compound; space group; functional; remark; result; lab value
K4PdAs2S8; P-1; r2SCAN+rVV10; -; "dE_g/dP -21.8 meV/GPa; computed volumetric deformation potential of the energy gap 0.40 eV; computed logarithmic volume derivative of the minimum direct bandgap 0.40 eV; incompressibility K 18.5 GPa"; -
VNaS₂; R3m; r2SCAN; -; "dE_g/dP -35.2 meV/GPa; computed volumetric deformation potential of the energy gap 2.14 eV; computed logarithmic volume derivative of the minimum direct bandgap 1.60 eV; d(log moment)/d(log volume) 0.32; incompressibility K 60.8 GPa"; -
TiZnBi₂O₆; P4mm; r2SCAN; -; "dE_g/dP 10.1 meV/GPa; computed volumetric deformation potential of the energy gap -0.92 eV; computed logarithmic volume derivative of the minimum direct bandgap -0.50 eV; incompressibility K 91.6 GPa"; -
MgSO₄; F4̄3m; r2SCAN; -; "dE_g/dP 47.2 meV/GPa; computed volumetric deformation potential of the energy gap -3.19 eV; computed logarithmic volume derivative of the minimum direct bandgap -3.20 eV; incompressibility K 67.7 GPa"; MgSO4 (Cmcm): bulk modulus 64.11 GPa (neutron powder diffraction to 6.4 GPa at room temperature)
p-dichlorobenzene (C₆H₄Cl₂); P2₁/c; r2SCAN+rVV10; -; "dE_g/dP -115 meV/GPa; computed volumetric deformation potential of the energy gap 1.25 eV; computed logarithmic volume derivative of the minimum direct bandgap 0.23 eV; incompressibility K 10.8 GPa"; -
rhombohedral ZnPrPO; -; r2SCAN; 4f levels left out; "dE_g/dP 19.2 meV/GPa; computed volumetric deformation potential of the energy gap -1.97 eV; computed logarithmic volume derivative of the minimum direct bandgap -1.97 eV; incompressibility K 103 GPa"; -
CuMgNiF6; P42nm; r2SCAN+U; -; "dE_g/dP 2.8 meV/GPa; computed volumetric deformation potential of the energy gap -0.33 eV; computed logarithmic volume derivative of the minimum direct bandgap -0.33 eV; d(log moment)/d(log volume) 0.03; incompressibility K 119 GPa"; -
Mn₃Zn₂O₈; C2/m; r2SCAN+U; -; "dE_g/dP 21.1 meV/GPa; computed volumetric deformation potential of the energy gap -3.41 eV; computed logarithmic volume derivative of the minimum direct bandgap -3.37 eV; d(log moment)/d(log volume) 0.44; incompressibility K 161 GPa"; -